Computed values

NaGdO2 (space group I41/amd, #141) (+3% biaxial strain in (001), no Poisson relaxation) was studied in r²SCAN, where its net magnetic moment equals 1.75 μB per atom. Within LDA, MoVTe4 (space group P-6m2, #187) is found to have a net magnetic moment of 0.13 μB per atom. Fe2Co2PtNi (space group P4mm) (+2.4% biaxial strain in the (001) plane) was studied in GGA-PBEsol, where its net magnetic moment equals 1.66 μB per atom. A sheet of NdLaSe6 was studied in r2SCAN+D3(BJ), where its net magnetic moment equals 0.38 μB per atom. IrCo (space group R-3m) (-2.4% biaxial strain in the (11-20) plane) was studied in GGA-PBEsol, where its net magnetic moment equals 0.00 μB per atom. ScBiFe2O6 (space group R3, #146) (ferromagnetic configuration) was studied in HSE, where its net magnetic moment equals 0.60 μB per atom. TaVO4 (space group I41md, #109) (lattice parameters set to TaNbO4 values) was studied in GGA-PBEsol, where its net magnetic moment equals 0.33 μB per atom. Within WC, face-centered cubic Co is found to have a net magnetic moment of 1.64 μB per atom. When it is measured, the saturation moment per atom is 1.751 μB (fcc, extrapolated from measurements above the hcp-fcc transformation). Ba4V2O9 (space group P63/m, #176) was studied in PBE+U, where its net magnetic moment equals 0.00 μB per atom. MnAuCoNi5 (space group Pmmm, #47) was studied in r²SCAN, where its net magnetic moment equals 1.08 μB per atom. V6Ni7Si2 (space group Fd-3m, #227) was studied in GGA-PBE, where its net magnetic moment equals 0.09 μB per atom. Within GGA-PBEsol, MnPdCoPt5 (space group Pmm2, #25) (lattice parameters set to MnPdCoNi5 values) is found to have a net magnetic moment of 0.45 μB per atom. Within LAK, B1 FeO (-0.5% biaxial strain parallel to (001)) is found to have a net magnetic moment of 2.00 μB per atom. Ni3Fe (space group Fm-3m, #225) was studied in BLYP, where its net magnetic moment equals 1.09 μB per atom. As measured, Ni3Fe (Pm-3m) has a saturation moment per atom of 1.183 μB (magnetic induction). HfCo3P2 (space group P6/mmm) was studied in r²SCAN (remark: doubtful), where its net magnetic moment equals 0.23 μB per atom. MnPdNi6 (space group P4/mmm) was studied in LDA, where its net magnetic moment equals 0.81 μB per atom. MoCrSb4 (space group P2, #3) (lattice parameters set to MoCrBi4 values) was studied in LDA, where its net magnetic moment equals 0.00 μB per atom. NiSb2F12 (space group P-1) was studied in rev-vdW-DF2, where its net magnetic moment equals 0.13 μB per atom. Mn2RhC2 (space group Cmcm, #63) was studied in GGA-PBE, where its net magnetic moment equals 1.06 μB per atom. Pb2CuTeO6 (space group I4/m, #87) was studied in LDA, where its net magnetic moment equals 0.10 μB per atom. La2RuAlO6 (space group P4/mmm, #123) was studied in GGA-PBEsol, where its net magnetic moment equals 0.05 μB per atom. Within GGA-PBE, GaCrP (space group P-62m, #189) is found to have a net magnetic moment of 0.29 μB per atom. RuRhCo2 (space group P3m1, #156) (+1.5% biaxial strain in (0001), no Poisson relaxation) was studied in GGA-PBE, where its net magnetic moment equals 0.81 μB per atom. CrCo2Al (space group Fm-3m) (+1% biaxial strain in the (111) plane) was studied in GGA-PBEsol, where its net magnetic moment equals 0.75 μB per atom. In experiments on unstrained CrCo2Al (Fm-3m), the saturation moment per atom is 0.388 μB (ground state).